- MgZn7O8 (P3m1), -3% biaxial strain in the (0001) plane: GGA-PBEsol mean atomic volume 11 Å³ per atom
- Ba$_{2}$SrSn$_{3}$O$_{9}$ (P$\bar{3}$m1): HSE06@PBE computed direct gap E$_{g}$,dir 2.454 eV
- MnFe$_{2}$Pd$_{3}$Ni$_{6}$ (Pmm2): GGA-PBE total magnetic moment per atom 1.2 μB per atom
- trigonal Se (P3121): HSE06@PBE computed band-gap energy 1.7 eV; vs observed: band gap 1.74 eV (hexagonal, 300 K, direct)
- BiTaSe$_{4}$ (Cm), (100) in-plane biaxial strain of -1%: PBE+D3(BJ) mean atomic volume 25 Å³ per atom
- GeSi$_{2}$N$_{4}$ (R3m), uniaxial strain ∥ [1$\bar{1}$00]: +1.2%: GFN1-xTB (tight binding) energy difference ΔE with respect to the unstrained lattice 1.723 meV per atom, σ (uniaxial, tension positive) 4.776 GPa
- K$_{2}$AgLuCl$_{6}$ (Fm$\bar{3}$m): HSE06+D3(BJ)-ATM computed band-gap energy 5.0 eV
- ZrSnSe$_{4}$, two-dimensional structure: PW91 N(E) within ~0.2 eV of E$_{F}$ 0.227 states/eV per atom
- Pb$_{4}$HgSe$_{5}$ (I4/mmm): DFT-LDA (remark: doubtful) N(E) within ~0.2 eV of E$_{F}$ 0.048 states/eV per atom
- CsSbSe$_{2}$ (P2/c): PET-MAD-S 1.6 (machine-learned potential) mean atomic volume 40 Å³ per atom; vs observed: CsSbSe2 (P21/c): volume 35.65 Å³/atom (diffraction)
- FeAu$_{4}$ (R$\bar{3}$m): GGA-PBE mean atomic volume 17 Å³ per atom
- Mg$_{2}$ZnO$_{3}$ (I4/mmm), (001) in-plane biaxial strain of -0.8%: optB88-vdW electron band mass 0.29 m₀